Crystal, Space group, System, Method, Remark, Result, observed
LaPd2Ge3, #191, -, DFT (PBEsol), -, formation enthalpy -0.6 eV/atom, -
ordered In0.5Ga1.5O3, #8, pressurized to 1.5 GPa, DFT-LDA, doubtful, directional harmonic mean hole mass ⟨1/mh*⟩⁻¹ 0.815 mₑ, -
ScTeCl, -, "two-dimensional structure, uniaxial Δa/a0 = -1%, with a the shortest lattice vector", DFT (PBEsol), -, ionization potential 7.0 eV, -
Sn3SeS5, -, two-dimensional structure, MS2, doubtful, ionization potential 6.8 eV, -
Ni2AlSe2, #139, same cell size and shape as Ni2TlSe2, LAK, -, computed energy band gap 0.0 eV, -
GeSb2S4, #119, pressurized to 0.5 GPa, DFT (PBE), -, lattice parameter a 5.484 Å; unit cell dimension c 10.86 Å; D_calc 4.519 g cm⁻³; mean nearest-neighbor separation 2.712 Å; minimum distance from S to its nearest neighbors 2.698 Å; largest S–ligand distance in the first coordination shell 2.742 Å, -
Mn3TlTe3, #176, -, SevenNet-l3i5 (machine-learned potential), -, lowest q = 0 optical phonon frequency ν_opt (minus sign if imaginary) 18.09 1/cm, -
Zr2CN, #123, +3% uniaxial deformation along [001], MACE-MPA-0 (machine-learned potential), -, lowest q = 0 optical phonon frequency ν_opt (minus sign if imaginary) 170.3 1/cm, -
FeNbSe4, #8, +0.5% equibiaxial strain in (100), PBE+rVV10L, doubtful: it includes the strain energy of another functional's geometry, strain energy Es -1.615 meV/atom, -
ZnFe2S4, #227, -, DFT (PBE), -, formation enthalpy -0.4 eV/atom, -
ordered Ge0.5Si2Sn0.5C2, #156, -1.6% equibiaxial strain in (11-20), DFT (PBE), -, "average DOS within approximately ±0.2 eV of the Fermi level 0.129 states/eV per atom; strain energy Es 7.135 meV/atom; average in-plane normal stress (+ tensile, − compressive) -4.957 GPa", -
Cs2TlMnF6, #225, -, vdW-DF-C09, -, average DOS within approximately ±0.2 eV of the Fermi level 0.329 states/eV per atom; degree of spin polarisation around EF 100 %; maximum local spin moment 3.662 μ_B, -
Gd2PrTa2C6, I4/mmm, -, PBE+U, -, lattice parameter a 4.050 Å; unit cell dimension c 21.52 Å, -
AuCl, I4/mmm, -, r²SCAN+rVV10, doubtful: it includes the strain energy of another functional's geometry, formation enthalpy 0.0 eV/atom, "AuCl (I41/amd): formation enthalpy = -35 kJ/mol (298 K, thermochemical tables)"
ordered Hf0.5Zr0.5N, #123, -, SevenNet-0 (machine-learned potential), -, bulk modulus K 270 GPa, -
Ge5Si9, #5, +0.8% equibiaxial strain in (001), DFT (PBE), -, lattice parameter a 12.56 Å; b lattice parameter 5.616 Å; unit cell dimension c 8.768 Å; D_calc 3.340 g cm⁻³; mean nearest-neighbor separation 2.404 Å; minimum distance from Si to its nearest neighbors 2.380 Å, -